r²SCAN predicts that Ca2MgIn6 [#164] has a formation energy per atom of -0.37 eV atom⁻¹. r²SCAN predicts that Sr2PaVS6 [#14] has a formation energy per atom of -1.92 eV atom⁻¹. r²SCAN gives Ca2Co2Ga3 [#12] a formation energy per atom of -0.29 eV atom⁻¹. r2SCAN+U gives Mg6FeO8 [#225] a formation energy per atom of -2.71 eV atom⁻¹. r²SCAN gives La2InGe [#11] a formation energy per atom of -0.81 eV atom⁻¹. r²SCAN predicts that nickelskutterudite (NiAs3) [Im-3] has a formation energy per atom of -0.19 eV atom⁻¹. r2SCAN+rVV10 predicts that C22H30N12NiO8 [#2] has a formation energy per atom of -0.30 eV atom⁻¹. r²SCAN predicts that B2 GdZn has a formation energy per atom of -0.35 eV atom⁻¹. r²SCAN gives MgAuZn2 [I-4m2] a formation energy per atom of -0.26 eV atom⁻¹. r²SCAN gives TlBeCrS3 [#63] a formation energy per atom of -0.93 eV atom⁻¹. r²SCAN gives Hf5TaCo6 [#71] a formation energy per atom of -0.36 eV atom⁻¹. r²SCAN predicts that RhPt5B3 [#12] has a formation energy per atom of -0.25 eV atom⁻¹. r²SCAN gives Hf2ZrAuN [#123] a formation energy per atom of -1.03 eV atom⁻¹. r²SCAN predicts that Y6Ag5Ge [#65] has a formation energy per atom of -0.42 eV atom⁻¹. r²SCAN predicts that NaAgGeF6 [#163] has a formation energy per atom of -2.48 eV atom⁻¹. r²SCAN predicts that BaRu2B2 [#139] has a formation energy per atom of -0.36 eV atom⁻¹. r2SCAN+U gives Co2O3 (cobalt sesquioxide) [#148] a formation energy per atom of -1.11 eV atom⁻¹. r2SCAN+rVV10 gives BaPtCl6 (barium chloroplatinate) [#166] a formation energy per atom of -1.56 eV atom⁻¹. In experiments on BaPtCl6 (phase not stated), the formation enthalpy is -284.9 kcal/mol, or -1.544 eV/atom (298 K). r2SCAN+rVV10 gives CsKZnCl4 [P21/m] a formation energy per atom of -2.01 eV atom⁻¹. r²SCAN gives Ni3ZnAl2 [#123] a formation energy per atom of -0.54 eV atom⁻¹. r2SCAN+rVV10 gives Cs6Au3H2Br [#12] a formation energy per atom of -0.52 eV atom⁻¹. r2SCAN+rVV10 gives Ba6Pd2TlBr3 [C2/m] a formation energy per atom of -1.22 eV atom⁻¹. r2SCAN+rVV10 predicts that BaTl2Sb [P4mm] has a formation energy per atom of -0.62 eV atom⁻¹. r²SCAN gives cubic double perovskite Sr2MgTeO6 a formation energy per atom of -2.54 eV atom⁻¹. r²SCAN gives Ca2Pd3CuSi4 [P-4m2] a formation energy per atom of -0.66 eV atom⁻¹. r²SCAN predicts that La2RhPt [#11] has a formation energy per atom of -1.03 eV atom⁻¹. r²SCAN gives Co2NiPd6 [Fmmm] a formation energy per atom of -0.03 eV atom⁻¹. r2SCAN+U gives Ba2La2NiTe2O12 [#148] a formation energy per atom of -2.51 eV atom⁻¹. r2SCAN+rVV10 gives Ba3Hf2Se7 [#65] a formation energy per atom of -1.91 eV atom⁻¹. r²SCAN predicts that Ba5Sr3Pt2 [Ibam] has a formation energy per atom of -0.43 eV atom⁻¹. r²SCAN predicts that MgIrCuZn [#47] has a formation energy per atom of -0.25 eV atom⁻¹. r²SCAN gives TiZnAl2 [#123] a formation energy per atom of -0.42 eV atom⁻¹. In experiments on TiZnAl2 (alloy, Pm-3m), the formation enthalpy is -140 kJ/mol, or -0.3628 eV/atom (300 K, direct drop calorimetry).